Simulation summary

## Sn2PbSiGe4 (Pm, No. 6)
AM05 results
density of states N(E) averaged over approximately E_F ± 0.4 eV: 0.122 states/eV per atom

## Ca3AsPO8 (R3m, No. 160)
PBEsol results
volume: 12.0 Å^3/atom

## ScInSi2O7 (C2), neutral In interstitial, 33-atom cell
PBE results
theoretical widest DOS gap near the Fermi level E_F: 1.468 eV
theoretical HOMO-LUMO gap: 0.246 eV

## IrCuAl3 (P3m1, No. 156)
revPBE results
remark: doubtful: it includes the strain energy of another functional's geometry
E_form: -0.55 eV/atom

## Cu (copper), (311) surface, 10.7 Å thick
PBE results
density of states N(E) averaged over approximately E_F ± 0.2 eV: 0.267 states/eV per atom

## GeSi3C3Sn (Cm, No. 8)
r2SCAN results
density of states N(E) averaged over approximately E_F ± 0.4 eV: 0.072 states/eV per atom

## ScInN2 (P4/mmm)
PET-OMat-S (machine-learned potential) results
volume: 12.3 Å^3/atom

## ordered InP0.5Sb0.5 (R3m, No. 160), (11-20) surface, 8.9 Å thick
PBE results
mean nearest-neighbor separation: 2.640 Å
slab thickness d between the centres of the outermost atoms: 7.782 Å
minimum interatomic distance: 2.556 Å

## Cu2Sb-type MnAlGe (P4/nmm)
PBE results
density of states N(E) averaged over approximately E_F ± 0.2 eV: 0.538 states/eV per atom
spin polarisation in the vicinity of the Fermi level: -33.27 %
largest atomic spin magnetic moment: 1.829 Bohr magnetons
experiment: ordered moment 1.7 μB (Cu2Sb type, for Mn, M(I) site)

## Ga5Al3N3Sb3As2 (P3m1, No. 156)
SevenNet-0 (machine-learned potential) results
max. Γ phonon freq. (computed cell): 578.8 cm^-1

## Fe3Ni4 (R3m, No. 160), Mo(Fe) center (site 2 of 3), 16.7% Mo substitution
r2SCAN results
density of states N(E) averaged over approximately E_F ± 0.4 eV: 0.971 states/eV per atom
spin polarisation in the vicinity of the Fermi level: -61.82 %
total spin magnetic moment of the cell: 19.62 Bohr magnetons
largest atomic spin magnetic moment: 2.978 Bohr magnetons

## CdMnS2 (R3m, No. 160), (11-20) surface, 4.1 Å thick
PBEsol results
remark: not the ground state
net magnetization: 1.25 μB per atom

## Ta2Nb2CN3 (P3m1)
PET-OMat-S (machine-learned potential) results
remark: doubtful: the cell and its end members may not have kept one structure
mixing energy relative to TaNbN2 and TaNbC2 in the P-6m2 structure: -18.87 meV per atom

## WTiO4 (Cmmm, No. 65)
PBE results
remark: doubtful: the average over energy may be far from the value at the Fermi level itself, and can even change the other way
density of states N(E) averaged over approximately E_F ± 0.4 eV: 0.542 states/eV per atom

## hafnium indium carbide MAX phase, neutral Vac(C) center, simulation box of 32 atoms
LDA results
density of states N(E) averaged over approximately E_F ± 0.4 eV: 0.350 states/eV per atom

## ordered W0.5Mo0.5 (Cmme, No. 67), (110) surface, 7.7 Å thick
PBEsol results
vacuum work function: 4.39 eV

## SnAsSe3 (R-3), sheet, 1 layer
rev-vdW-DF2 results
mean nearest-neighbor separation: 2.504 Å
thickness excluding van der Waals radii: 3.621 Å
lattice constant a: 6.934 Å

## LaYO3 (lanthanum yttrium oxide) (P21/m, No. 11), (010) surface, 7.5 Å thick
PBEsol results
mean nearest-neighbor separation: 2.212 Å
slab thickness d between the centres of the outermost atoms: 6.055 Å
minimum interatomic distance: 2.092 Å

## ordered PtSi0.25Ge0.75 (Pm, No. 6)
r²SCAN+SOC results
density of states N(E) averaged over approximately E_F ± 0.4 eV: 0.248 states/eV per atom

## C14 Mg2Y, (10-10) surface, 5.2 Å thick
PBEsol results
surface energy σ: 0.95 J/m2

## La3BiAl4O12 (Im-3m, No. 229)
HSE06@PBE results
theoretical bandgap: 5.74 eV

## monoclinic gallium telluride, sheet, number of layers: 1
HSE06@PBE results
theoretical smallest direct gap: 1.768 eV
experiment: GaTe (C2/m): band gap 1.67 eV (nanostructure, 4 layers, room-temperature photoluminescence peak)

## In3GaTeSe3 (P3m1), Br substituting for Se (site 3 of 3), 1 in 12
PBE+D3(BJ) results
lattice constant a: 4.057 Å
lattice parameter c: 16.54 Å
avg. dopant–NN distance (3 neighbors): 2.885 Å
per-atom volume change ΔV/V_0: 0.824 %

## NbWS2Te2 (P-6m2), P substituting for S, 12.5% P
r²SCAN+rVV10 results
lattice constant a: 3.349 Å
lattice parameter c: 13.53 Å
avg. dopant–NN distance (3 neighbors): 2.456 Å
per-atom volume change ΔV/V_0: -0.491 %

## B20 manganese monosilicide (P213, No. 198), (001) surface, 6.8 Å thick
PBE results
vacuum work function: 4.29 eV

## ordered Ta0.75Nb0.25S2 (P-3m1, No. 164), sheet, 3L
r²SCAN+SOC results
vacuum work function: 5.27 eV

## ordered SnSe0.875S0.125 (Cm, No. 8)
MACE-MPA-0 (machine-learned potential) results
remark: doubtful: it includes the strain energy of another functional's geometry
E_form: -0.44 eV/atom

## InAlCTe (R3m, No. 160)
PBEsol results
lattice constant a: 3.863 Å
lattice parameter c: 20.52 Å

## LaZnSbO, (100) film, thickness t ≈ 8 Å (ordered-cell indices), Bi substitution at the outermost Sb sites
LDA results
theoretical smallest direct gap: 0.204 eV

## B2 AlRu, (110) surface, 10.5 Å thick
BLYP results
density of states N(E) averaged over approximately E_F ± 0.2 eV: 0.940 states/eV per atom

## HfZrSe2Te2 (C2/m), sheet, 2 layers
r²SCAN+rVV10 results
density of states N(E) averaged over approximately E_F ± 0.2 eV: 0.131 states/eV per atom

## rutile chromium dioxide (P42/mnm, No. 136), (001) surface, 5.8 Å thick
PBEsol results
EA: 5.60 eV